ScAl2Ge (I4/mmm)
functional: anisotropic Eliashberg theory in r²SCAN
anisotropic Eliashberg T_c (r2SCAN, with any spin-orbit correction): 0.0 K

Cs2ZrSe3 (No. 63)
functional: r²SCAN
elastic shear modulus: 9 GPa
Young's modulus (Y): 23 GPa

wolframite-type magnesium tungstate (No. 13)
functional: an optimally tuned hybrid with spin-orbit coupling
calculated VBM–CBM gap: 5.55 eV
measured: optical gap = 4.17 eV (at an unstated temperature, by ultraviolet–visible spectroscopy, on a sample made by solid-state reaction)

NdFeGe2 (No. 11), (0 1 0) surface, NSP calculation
functional: LDA
surface energy σ: 1.48 J/m²